C10H12F6NO2P (space group P-1) by r2SCAN+rVV10 → electron mass (at 21° from [1−10]) 3.4 m_e, electron mass (at 20° from [111]) 5.7 m_e, electron mass (at 11° from [01−1]) 7.4 m_e
ZrCr2CP (space group Cmcm) by r2SCAN → interband ε2 (0.5 eV) 71, interband ε2 (0.75 eV) 57, interband ε2 (1 eV) 50, interband ε2 (1.25 eV) 38, interband ε2 (1.5 eV) 29, interband ε2 (2 eV) 21
Ba2LuInSe5 (space group Cmc21) by r2SCAN+rVV10 → energy above hull 0.0 meV/atom, cohesive energy 4.70 eV/atom, density 6.04 g/cm³
Ca2EuCu2O4Cl2 (space group I4/mmm) by r2SCAN → nearest neighbours (Cu–O) 1.95 Å, nearest neighbours (Ca–O) 2.50 Å, nearest neighbours (Eu–O) 2.53 Å, nearest neighbours (Cu–Cl) 2.77 Å
Ti2PdPtCu2In2 (space group P-4m2) by r2SCAN → interband ε2 (0.5 eV) 2.6, interband ε2 (0.75 eV) 22, interband ε2 (1 eV) 48, interband ε2 (1.25 eV) 39, interband ε2 (1.5 eV) 22, interband ε2 (2 eV) 13
MoOSeCl7 (space group P-1) by r2SCAN+U+rVV10 shifted to the HSE06 gap → onset of direct absorption at 1 per μm 2.75 eV, calculated onset above band gap 0.09 eV, onset of direct absorption at 10 per μm 3.39 eV, direct absorption at 589 nm 0.00 per μm, efficiency of an ideal solar cell 0.5 μm thick by direct absorption 7.5 %
NiFeGaO4 (space group Imma) by r2SCAN+U → electron effective mass 6.70 electron masses
Rb3Sc2CrS6 (space group C2/m) by r2SCAN → electron mass (at 15° from [10−1]) 2.2 m_e, electron mass (along b) 3.2 m_e, electron mass (at 4° from [101]) 8.9 m_e
Y3MgRh4 (space group R-3m) by r2SCAN → unscreened plasma energy of free electrons 4.91 eV, least unscreened plasma energy over polarisations 4.84 eV, lowest plasmon 11.93 eV, plasmonic quality −ε1/ε2 at 633 nm 0.52, sunlight absorbed by an opaque piece 40 %, daylight through a 10 nm film 41 %
Rb2Mg3SiAs4 (space group C222) by r2SCAN+rVV10 → mean Bader basin volume (Rb) 29.4 Å³, mean Bader basin volume (Mg) 6.7 Å³, mean Bader basin volume (Si) 15.8 Å³, mean Bader basin volume (As) 42.6 Å³
NaLi2Rh3O6 (space group C2/m) by r2SCAN → energy above hull 15 meV/atom, cohesive energy 4.52 eV/atom, density 6.16 g/cm³
potassium lead hexanitronickelate(II) (space group Fm-3) by r2SCAN+U → site moments (Ni) 1.59 μB, site moments (N) 0.03 μB
Co(BC4N4)2·2H2O (space group C2) by r2SCAN+rVV10 → nearest neighbours (O–H) 0.98 Å, nearest neighbours (C–N) 1.15 Å, nearest neighbours (B–C) 1.58 Å, nearest neighbours (Co–O) 2.01 Å
SrPt2As2 (space group P21/c) by r2SCAN → field gradient Vzz (Sr) -1.92 ×10²¹ V/m², field gradient's asymmetry (Sr) 0.18, quadrupole coupling size (Sr) 14.1 MHz, highest NQR line (Sr) 2.35 MHz
Ba3WP4 (space group Pbca) by r2SCAN+rVV10 → mean Bader charge (Ba) 1.38 e, mean Bader charge (W) 1.08 e, mean Bader charge (P) -1.30 e
LaSe2S (space group Cmcm) by r2SCAN+rVV10 → width of hyperbolic range 2.67 eV, mean interband ε2 from 800 to 2500 nm 6.3
1T-niobium disulphide (space group P-3m1) by r2SCAN+rVV10 (remark: metallic, and in good metals electrons carry most of the heat) → bulk over shear modulus 1.44, longitudinal sound speed 4.52 km/s, transverse sound speed 2.71 km/s, mean sound speed 3.00 km/s, Debye temperature 332 K, minimum lattice thermal conductivity 0.76 W/(m K); vs measured: NbS2 (P63/mmc): Debye temperature 304 K (powder, calorimetric, relaxation calorimetry)
potassium hexachloroniobate(IV) (space group P4/mnc) by r2SCAN+rVV10 → magnetic moment 0.11 μB per atom
Ti3PdN (space group Imma) by r2SCAN (remark: metallic, and in good metals electrons carry most of the heat) → bulk over shear modulus 2.33, longitudinal sound speed 6.94 km/s, transverse sound speed 3.62 km/s, mean sound speed 4.05 km/s, Debye temperature 504 K, minimum lattice thermal conductivity 1.4 W/(m K)
ZrIrSi (space group P-62m), 193Ir Mössbauer spectrum by r2SCAN → isomer shift against Ir metal (Ir) 0.16 mm/s
RbNaMnS3 (space group P-1) by r2SCAN+rVV10 → magnetisation 0.25 T, spin polarisation at Fermi level 100 %
CsLi3Sn4Br12 (space group Im-3) by r2SCAN+rVV10 → energy above hull 75 meV/atom, cohesive energy 3.03 eV/atom, density 4.13 g/cm³, formation energy with spin-orbit coupling -1.160 eV/atom
Y2Ag3MgSe6 (space group C2/m) by r2SCAN → states at the Fermi level 0.33 per eV per atom
Y3Pt2Ag (space group Cmmm) by r2SCAN → states at the Fermi level per eV per atom of its element (Y 4d) 0.67, states at the Fermi level per eV per atom of its element (Pt 5d) 0.21, states at the Fermi level per eV per atom of its element (Ag 4d) 0.078
Ta3Si (space group Pnma) by r2SCAN → states at Fermi level with spin-orbit coupling 0.31 per eV per atom, cohesive energy with spin-orbit coupling 7.20 eV/atom
NbPt12Zn3 (space group P4/mmm) by r2SCAN → interband ε2 (0.5 eV) 57, interband ε2 (0.75 eV) 51, interband ε2 (1 eV) 46, interband ε2 (1.25 eV) 35, interband ε2 (1.5 eV) 37, interband ε2 (2 eV) 37
PtAl4Ge (space group P4/mmm) by r2SCAN (remark: metallic, and in good metals electrons carry most of the heat) → electronic thermal conductivity by Wiedemann Franz at 300 K 31 W/(m K), bulk over shear modulus 2.18, longitudinal sound speed 5.41 km/s, transverse sound speed 2.88 km/s, mean sound speed 3.22 km/s, Debye temperature 367 K, minimum lattice thermal conductivity 0.91 W/(m K)
Cs3Sn2(SO4)2Cl3 (space group C2/m) by r2SCAN → electrons per atom (filled shells, Cs 5p) 6.0, band centre from the valence band top (filled shells, Cs 5p) -6.93 eV, electrons per atom (filled shells, Sn 5s) 1.8, band centre from the valence band top (filled shells, Sn 5s) -4.09 eV, electrons per atom (filled shells, Sn 5p) 1.1, band centre from the valence band top (filled shells, Sn 5p) -3.19 eV
ScNb5C6 (space group C2/m) by r2SCAN → permittivity at 633 nm (ε1) 0.79, permittivity at 633 nm (ε2) 9.0
CmMo2O7F (space group P2/c) by r2SCAN → calculated band gap with spin-orbit coupling 1.88 eV
Cm4Zr3TiO14 (space group R-3m) by r2SCAN → electron effective mass 1.60 electron masses
Hf6MnIn2 (space group P-62m) by r2SCAN → field gradient Vzz (Mn) 8.53 ×10²¹ V/m², field gradient's asymmetry (Mn) 0.00, quadrupole coupling size (Mn) 68.0 MHz, highest NQR line (Mn) 20.4 MHz, field gradient Vzz (In) 17.2 ×10²¹ V/m², field gradient's asymmetry (In) 0.02